DFT results

We ran HSE06 hybrid DFT on ZrSSe in P3m1 and found that its calculated E<sub>g</sub>^dir is 1.956 eV.
When TiSiO<sub>4</sub> in P-6m2 (+2% [1-100] uniaxial strain) is calculated with HSEsol, the calculated E<sub>g</sub>^dir is 5.756 eV.
When Cu<sub>2</sub>PbO<sub>2</sub> in C2/c ((010) plane strained biaxially by -2.25%, remaining dimensions unchanged) is calculated with DFT (PBEsol), the calculated E<sub>g</sub>^dir is 0.660 eV. Measurements on unstrained Cu2PbO2 (C2/c) find a band gap of 1.7 eV (powder, optical measurement).
When Pb2ZrGeO6 in Amm2 is calculated with HSE06 hybrid DFT, the calculated E<sub>g</sub>^dir is 3.634 eV.
We ran DFT (PBE) on ordered Ga<sub>0.5</sub>Al<sub>0.5</sub>N in P3m1 and found that its calculated E<sub>g</sub>^dir is 2.544 eV.
We ran HSE06@PBE on TeI<sub>2</sub> in P4<sub>2</sub>/mnm (at 2 gigapascals) and found that its calculated E<sub>g</sub>^dir is 1.159 eV.
When NaH2AlCO5 in Imma (+2% uniaxial strain along [001]) is calculated with PBE0@PBE, the calculated E<sub>g</sub>^dir is 8.131 eV.
We ran DFT (PBE) on Hf<sub>3</sub>SnO<sub>8</sub> in Pmm2 (-1% [100] uniaxial strain) and found that its calculated E<sub>g</sub>^dir is 2.690 eV.
We ran HSE03 on Y<sub>2</sub>InN<sub>3</sub> in Immm and found that its calculated E<sub>g</sub>^dir is 2.575 eV.
We ran WC on GaAl2N2Sb in P21 and found that its calculated E<sub>g</sub>^dir is 1.093 eV.
We ran DFT (PBEsol) on SiO<sub>2</sub> in P6<sub>3</sub>22 and found that its calculated E<sub>g</sub>^dir is 5.593 eV. In experiments on SiO2 (P42/mnm), the optical gap is 8.75 eV (single crystal, 290 K, optical absorption threshold).
When tetragonal KNbO<sub>3</sub> (+2% [100] uniaxial strain) is calculated with TPSS, the calculated E<sub>g</sub>^dir is 2.315 eV.